Calculated properties

rVV10 gives Cd6S5Se (C222) a calculated largest energy gap near the Fermi level of 0.742 eV and a calculated occupied-unoccupied gap of 0.742 eV.
HSE06 gives N-site P (P_{N}) in ZrTiN (Pmmn) (1-in-8 replacement) an energy of substitution of 2.50 eV.
HSE06 gives Se substituting for Bi in Ba5Bi2O2 (C2/m) (1 in 8) a calculated largest energy gap near the Fermi level of 0.867 eV, a calculated occupied-unoccupied gap of 0.260 eV, a net μ_spin per cell of 1 μB and a maximum local spin moment of 0.033 μB.
GGA-PBEsol gives Ta2Ru5Co (P4/mmm) a calculated bandgap of 0.00 eV.
MACE-MPA-0 (machine-learned potential) gives a neutral missing N atom (v_{N}) (site 1 of 5) in Al2B4N5As (Cm) (24-atom cell, μi = μi(pure element)) an E_f of 3.28 eV.
HSE06 gives MoSi2-type Ti2Pd an average DOS within approximately ±0.4 eV of the Fermi level of 0.497 states/eV per atom.
r2SCAN+rVV10 gives Sc2S2BrI (Pmm2) (remark: doubtful: it includes the strain energy of another functional's geometry) a formation energy per atom of -2.14 eV/atom.
GGA-PBEsol predicts that a neutral missing Ge atom (v_{Ge}) in CuCrGeS4 (C2/m) (28-atom simulation cell) (remark: doubtful: it relaxed to a cell whose proportions differ from the given one's by over 8%) has a net μ_spin per cell of 0.000 μB and a maximum local spin moment of 1.843 μB.
evGW0@r2SCAN predicts that O-site Br (Br_{O}) (site 1 of 2) in SiO2 (P6_322) (1-in-24 replacement) has a calculated largest energy gap near the Fermi level of 4.303 eV and a calculated occupied-unoccupied gap of 3.787 eV. Experiment gives undoped SiO2 (phase not stated) a band gap of 9.0 eV (indirect).
PET-OMat-S+D3(BJ) (machine-learned potential) gives a two-dimensional (2D) nanosheet of InGaSSe (Cm) (thickness of 2 layers) a cleaving energy of 0.42 J/m2.
GGA-PBEsol gives Mg2RuIn (Cmcm) a volume of 19.1 Å3/atom.
r2SCAN+D4 predicts that Ga-site Cd (Cd_{Ga}) (4-fold site) in MgZnGa4O8 (C2/m) (1-in-8 replacement) has a net μ_spin per cell of 1 μB and a maximum local spin moment of 0.256 μB.
HISS predicts that a Nb4MoGe3(101) slab (I4/mcm) (11.3 Å thick film) (remark: doubtful: it includes the strain energy of another functional's geometry) has a surface energy per unit area of 2.12 J/m2.
r²SCAN gives Sn-site Ir (Ir_{Sn}) in chalcopyrite ZnSnAs2 (doped with 25% iridium) a calculated occupied-unoccupied gap of 0.000 eV.
GGA-PBEsol predicts that a neutral missing Ti atom (v_{Ti}) (14-fold site) in Ti5Ge3 (Fmmm) (32-atom simulation cell) has an average DOS within approximately ±0.4 eV of the Fermi level of 1.009 states/eV per atom.
r2SCAN+D3(BJ) predicts that neutral O at an interstitial site (O_{i}) in Sr2AgGeSi2 (Fmmm) (24-atom cell, μi = μi(pure element)) (remark: doubtful: it includes the strain energy of another functional's geometry) has an E_f of -3.62 eV.
LDA predicts that Se-site P (P_{Se}) (site 2 of 2) in Cd2Zn2SSe3 (Amm2) (1-in-12 replacement) (remark: doubtful: it includes the strain energy of another functional's geometry) has an energy of substitution of 1.91 eV.
HSE06 gives Mg-site Pb (Pb_{Mg}) in MgRu2Al3 (P4/mmm) (1-in-9 replacement) an average DOS within approximately ±0.4 eV of the Fermi level of 0.174 states/eV per atom.
r2SCAN+SOC predicts that a ScAu2Si(110) slab (Cmcm) (11.1 Å thick film) has a vacuum work function of 4.84 eV.
PET-OMat-S (machine-learned potential) predicts that KFeO3 (R-3m) has a volume of 14.3 Å3/atom.
GGA-PBEsol gives Si substituting for Ga (site 1 of 3) in Sc2In3Ga3N8 (P3m1) (1 in 12) (remark: doubtful) an energy of substitution of -0.64 eV.
HSE06 gives RhAl3 (P4_2/mnm) an average DOS within approximately ±0.4 eV of the Fermi level of 0.155 states/eV per atom.
BEEF-vdW predicts that TiWCo5RuAl4 (Pmmm) has an average DOS within approximately ±0.4 eV of the Fermi level of 0.511 states/eV per atom, a spin polarization ratio near the Fermi energy of 25.76 % and a maximum local spin moment of 0.722 μB.
GGA-PBEsol gives W-site Ta (Ta_{W}) in hP12-WB2 (P6_3/mmc) (1-in-16 replacement) an average DOS within approximately ±0.4 eV of the Fermi level of 0.263 states/eV per atom.
HSE06 predicts that a sheet of Sn2PtSe6 (R-3) (2 layers) has a calculated bandgap of 1.96 eV.
HSE06 predicts that Hg-site Ge (Ge_{Hg}) in stannite Cu2HgSnS4 (1-in-4 replacement) has a calculated largest energy gap near the Fermi level of 0.541 eV and a calculated occupied-unoccupied gap of 0.541 eV. Experiment gives undoped Cu2HgSnS4 (I-42m) a band gap of 0.9 eV (powder, diffuse reflectance).
GGA-PBEsol predicts that SrRuFeGe2 (I-4m2) has an average DOS within approximately ±0.4 eV of the Fermi level of 0.746 states/eV per atom, a spin polarization ratio near the Fermi energy of -46.77 %, a modulus of rigidity (Hill average) of 49.66 GPa, a Young's modulus (Voigt–Reuss–Hill average) of 126.0 GPa, an elastic modulus C11 of 164.8 GPa and an elastic modulus C12 of 56.15 GPa.
r2SCAN+SOC predicts that Ta-site Zr (Zr_{Ta}) (site 2 of 2) in Ta3W4Mo (P4/mmm) (1-in-12 replacement) (remark: doubtful: it includes the strain energy of another functional's geometry) has an energy of substitution of 0.96 eV.
GGA-PBEsol predicts that Eu (P6_3/mmc) has a volume of 38.1 Å3/atom. Experiment gives Eu (Im-3m) a volume of 47.13 Å³/atom (5 K, diffraction).
HSE06 gives a CsCdInP2(100) slab (C2/m) (20.5 Å thick film) a calculated Eg (direct) of 1.363 eV.
r²SCAN predicts that a SrRh2(10-10) slab (P6_3/mmc) (4.7 Å thick film) has an average DOS within approximately ±0.2 eV of the Fermi level of 1.080 states/eV per atom.
HSE06 gives a neutral Rh antisite on the Ta site (Rh_{Ta}) (next to 6 Pt, 2 Rh and 4 Ta) in Ta6RhPt5 (Immm) (36-atom cell, μi = μi(pure element)) (remark: doubtful: it includes the strain energy of another functional's geometry) an E_f of 0.22 eV.